| formula | space group | measured | functional | result |
|---|---|---|---|---|
| Al3 Gd2 Rh1 | P6_3/mmc, No. 194 | - | DFT-r2SCAN | net magnetic moment μ 0.0 μB/atom |
| La2 N5 P1 Th1 | I4/mcm, No. 140 | - | DFT-r2SCAN | formation energy -1.5 eV per atom |
| CuSe2O5 | C2/c | ordered moment = 0.52 μB (monoclinic, single crystal, for Cu, 6 K, single-crystal neutron diffraction) | DFT-HSE06 | largest unsigned sphere-projected magnetic moment among copper sites 0.74 μ_B |
| Co1 Ge2 Pr1 | Cmcm, No. 63 | - | DFT-r2SCAN | g(E_F) 0.37 per eV per atom |
| As1 Ba3 Pd6 Sb2 | P-3m1, No. 164 | - | r2SCAN+rVV10 | calculated band gap with SOC 0.00 eV |
| ordered MoTe0.5Se1.5 | P3m1, No. 156 | - | r2SCAN+rVV10 | cell volume per atom 22 Å³/atom |
| Ga4 La1 Pd2 Rh1 | R-3m, No. 166 | - | DFT-r2SCAN | cell volume per atom 18 Å³/atom |
| Hf4 Rh7 Sn6 | Im-3m, No. 229 | - | DFT-r2SCAN | ħω_p 1.77 eV; root mean square (RMS) electron velocity on the Fermi surface 2.24 ×10⁵ m/s; bulk resistivity × electron mean free path 37.5 ×10⁻¹⁶ Ω m² |
| ordered Sr0.5Ca0.5Cu5 | Pmmm, No. 47 | - | DFT-r2SCAN | bandwidth of hyperbolic dispersion 0.00 eV; mean imaginary part of the interband dielectric function from 800 to 2500 nm 25 |
| Ge1 K4 P4 S12 | C2/c, No. 15 | Ge1 K4 P4 S12 (monoclinic): density = 2.251 g/cm³ (single crystal, calculated from X-ray cell) | r2SCAN+rVV10 | shear modulus μ 8.6 GPa; Young's modulus (Y) 21.8 GPa; lateral contraction ratio ν 0.27; mass per unit volume 2.30 g/cc; bulk modulus B 15.4 GPa; universal elastic anisotropy index 0.67 |
| Au6 Ni1 | C2/m, No. 12 | - | DFT-r2SCAN | ħω_p 5.45 eV; root mean square (RMS) electron velocity on the Fermi surface 6.62 ×10⁵ m/s; bulk resistivity × electron mean free path 12.5 ×10⁻¹⁶ Ω m²; ω_p,min 4.49 eV; largest principal plasma frequency 5.95 eV; ρ_0λ along the best axis 10.8 ×10⁻¹⁶ Ω m² |
| Li2RhGe2 | R-3m | - | DFT-r2SCAN | number of 4d electrons per rhodium atom in filled states 8.5; rhodium 4d band centre (filled states only, Fermi level at zero) -2.83 eV; number of 4s electrons per germanium atom in filled states 1.4; germanium 4s band centre (filled states only, Fermi level at zero) -8.97 eV; number of 4p electrons per germanium atom in filled states 3.0; germanium 4p band centre (filled states only, Fermi level at zero) -3.47 eV |